Q: What does GGA-PBEsol give for tetragonal Cd2SnSe4 (I-42m)?
A: The calculated maximum bandgap in the neighbourhood of the Fermi energy is 0.892 eV and the calculated HOMO-LUMO gap is 0.892 eV.

Task: estimate the PET-OMat-S (machine-learned potential) result for tetragonal YbZn11 (I41/amd).
Answer: formation energy per atom -0.16 eV atom⁻¹

Task: estimate the HLE16 result for a substitutional Sb impurity at the Te site in orthorhombic Cu2CdSiS2Te2 (Fmm2) (sublattice concentration 1/8).
Answer: calculated maximum bandgap in the neighbourhood of the Fermi energy 0.764 eV and calculated HOMO-LUMO gap 0.000 eV

Task: estimate the PET-OMat-S+D3(BJ) (machine-learned potential) result for a substitutional Ge impurity at the In site (site 3 of 7) in monoclinic In7NP6 (Cm) (sublattice concentration 1/21).
Answer: substitution energy 0.45 eV

Task: estimate the GGA-PBEsol result for rock-salt UN.
Answer: bulk modulus B0 238 GPa
Experiment gives it a bulk modulus of 200 GPa.

Task: estimate the rMS-RPBEl result for a neutral H vacancy (site 2 of 3) in tetragonal LiYB4H16 (P-42m) (44-atom supercell).
Answer: total spin moment per cell 1 μB and largest local magnetic moment (spin contribution) 0.299 μB

Task: estimate the GGA-PBEsol result for a neutral Fe vacancy (next to 11 Fe and 3 Ge) in trigonal Fe5Ge (P-3m1) (36-atom supercell).
Answer: DOS within ~0.4 eV of EF 0.871 states/eV per atom, spin polarization ratio near the Fermi energy -7.09 %, total spin moment per cell 57.52 μB and largest local magnetic moment (spin contribution) 2.493 μB

Task: estimate the HISS result for a (100)-oriented surface of orthorhombic Cd2Zn3S4Se (Imm2) (7.9-Å-thick slab).
Answer: E_vac − E_VBM 6.85 eV

Task: estimate the r2SCAN meta-GGA result for Mg2Er (P63/mmc).
Answer: DOS within ~0.4 eV of EF 1.838 states/eV per atom, spin polarization ratio near the Fermi energy -53.31 % and largest local magnetic moment (spin contribution) 2.720 μB
Experiment gives it an ordered moment of 7.6 μB (for Er, 3.7 K, neutron powder diffraction).

Q: What does rVV10 give for a two-dimensional structure of trigonal SnGeTe3 (P-31m) (layer count 3)?
A: The cleaving energy is 0.45 J m⁻².

Q: What does r2SCAN meta-GGA give for monoclinic Y6AuAg5 (P2/m)?
A: The min. internuclear distance is 3.091 Å.

Task: estimate the SevenNet-0 (machine-learned potential) result for a (001)-oriented surface of monoclinic SrZrO3 (C2/c) (5.5-Å-thick slab).
Answer: surface energy σ 0.73 J m⁻²